Calculated properties

Calculations on ordered CdS0.25Se0.75 (space group No. 8) with PBEsol yield a computed E_gap of 0.6 eV.
Calculations on BiMn2ScO6 (space group R3) (-1.6% biaxial strain in the (0001) plane) with HSE06 yield a magnetization M of 0.8 μ_B/atom.
With PBE, we obtain for ordered InP0.25As0.75 (space group No. 25) ((001) plane strained biaxially by +3.6%, remaining dimensions unchanged) a ⟨dNN⟩ of 2.697 Å, a shortest bond length from P to its first coordination sphere of 2.656 Å and a maximum first-shell P–neighbour separation r_max of 2.679 Å.
Calculations on MgCdCu2O4 (space group Pm) with r2SCAN (remark: doubtful) yield a V/N of 12 Å³ per atom.
With LDA, we obtain for barium bismuth tantalum oxide (Ba2BiTaO6) (space group No. 25) (biaxial ε∥ = +1.5%, (100) plane) a computed direct band gap of 2.163 eV. Experiment gives Ba2BiTaO6 (R-3) a band gap of 3.2 eV (film, 40 nm, optical absorption).
Calculations on GaAlPSb (space group Pmm2) with SCAN yield a hole effective mass mh* harmonically averaged over directions of 0.181 mₑ.
With MACE-MPA-0 (machine-learned potential), we obtain for YNb intermetallic (space group No. 8) (remark: doubtful: it relaxed to a cell whose proportions differ from the given one's by over 8%; without LO-TO splitting) a maximum zone-center phonon frequency (no LO-TO splitting) of 152 cm⁻¹.
With LDA, we obtain for a nanosheet of C (carbon) an E_vac − EF of 4.6 eV.
With revTPSS, we obtain for hafnium rhodium germanide (HfRhGe) (space group No. 189) (+2% axial strain in the [0001] direction) a computed E_gap of 0.0 eV.
Calculations on titanium tungsten oxide (TiWO5) (space group No. 31) (+2.25% shear, axes [010] and [001]) with PBE yield an E_strained − E_unstrained of 1.156 meV/atom and a shear component of the stress tensor of 1.210 GPa.
Calculations on C15 Al2Sc ((001) plane strained biaxially by +4.5%, remaining dimensions unchanged) with PET-OMat-S (machine-learned potential) yield a min. optical phonon freq. at Γ (imag. as negative) of 136.5 cm⁻¹.
Calculations on VAu4 intermetallic (space group No. 87) with SevenNet-l3i5 (machine-learned potential) yield a V/N of 17 Å³ per atom.
With rev-vdW-DF2, we obtain for tin rhenium selenide (SnReSe4) (space group No. 164) (under 2 GPa) an a-axis lattice constant of 3.672 Å, a lattice constant c of 11.40 Å, a calculated density of 7.743 g cm⁻³, a ⟨dNN⟩ of 2.621 Å, a shortest bond length from Sn to its first coordination sphere of 2.690 Å and a maximum first-shell Sn–neighbour separation r_max of 2.690 Å.
Calculations on hafnium vanadium oxide (HfVO4) (space group No. 65) (ε = +2.25% along [001], all other strain components zero) with r2SCAN yield a magnetization M of 0.2 μ_B/atom.
Calculations on CaGaSnH (space group P3m1) with r2SCAN yield a V/N of 20 Å³ per atom. As measured, CaGaSnH (P3m1) has a volume of 20.68 Å³/atom (diffraction).
With PBE+U, we obtain for vanadium nickel silver oxide (V2Ni2AgO8) (space group No. 14) a magnetization M of 0.4 μ_B/atom.
Calculations on Nb2CAs MAX phase (space group No. 194) with LDA yield a mean density of states in a window of roughly ±0.2 eV centred on EF of 0.357 states/eV per atom.
Calculations on GeSi3C3Sn (space group No. 156) (under 6 GPa) with TPSS yield a mean density of states in a window of roughly ±0.2 eV centred on EF of 0.173 states/eV per atom.
Calculations on MnK2PI (space group No. 46) (biaxial ε∥ = +3%, (100) plane) with PBE (remark: not the ground state) yield a maximum local spin moment of 3.975 μB, an E_strained − E_unstrained of 5.869 meV/atom and an average in-plane stress (σxx + σyy)/2 (tensile > 0) of 0.851 GPa.
With PBEsol, we obtain for CdAl2HfO6 (space group P-3m1) (+3% biaxial strain in the (0001) plane) a computed direct band gap of 1.669 eV.
With r2SCAN, we obtain for lithium bismuth iodide (LiBiI4) (space group No. 74) ((001) plane strained biaxially by +1%, remaining dimensions unchanged) a ⟨dNN⟩ of 3.056 Å, a shortest bond length from Bi to its first coordination sphere of 3.067 Å and a maximum first-shell Bi–neighbour separation r_max of 3.129 Å.
Calculations on sodium indium sulfide (NaInS2) (space group No. 166) (biaxial ε∥ = -1.2%, (0001) plane) with PBE yield a V/N of 21 Å³ per atom. Experiment gives unstrained NaInS2 (R-3m) a volume of 20.76 Å³/atom (diffraction).
With PBE, we obtain for MoSnO4F2 (space group No. 47) a maximum first-shell F–neighbour separation r_max of 2.071 Å.
With LDA, we obtain for calcium strontium hafnium oxide (CaSrHf2O6) (space group No. 123) an effective mass of electrons of 0.46 mₑ.
Calculations on In2Ga2SbBi3 (space group No. 6) with PBEsol yield an a-axis lattice constant of 4.775 Å, a b lattice parameter of 4.772 Å, a lattice constant c of 9.494 Å, a calculated density of 8.579 g cm⁻³, a ⟨dNN⟩ of 2.951 Å and a ∠(a, c) of the conventional cell of 90.10 degrees.
Calculations on zirconium titanium oxide (Zr2TiO6) (space group No. 164) with PBE yield a formation energy of -3.1 eV per atom.
With PBE, we obtain for LaCuPb intermetallic (space group No. 194) a V/N of 26 Å³ per atom.
With PET-OMat-S (machine-learned potential), we obtain for omega-molybdenum a min. optical phonon freq. at Γ (imag. as negative) of -199.5 cm⁻¹.
Calculations on Ge3C (space group P-4m2) with PET-MAD-S 1.6 (machine-learned potential) yield a K0 of 103 GPa.
Calculations on lithium cobalt oxide (LiCo3O6) (space group No. 12) with PBEsol yield a maximum local spin moment of 0.545 μB.
Calculations on wurtzite indium phosphide (+3% axial strain in the [0001] direction) with PET-OMat-S (machine-learned potential) yield a min. optical phonon freq. at Γ (imag. as negative) of 55.43 cm⁻¹.
With Tersoff (force field), we obtain for wurtzite beryllium oxide (biaxial ε∥ = +1.6%, (10-10) plane) a min. optical phonon freq. at Γ (imag. as negative) of 396.2 cm⁻¹.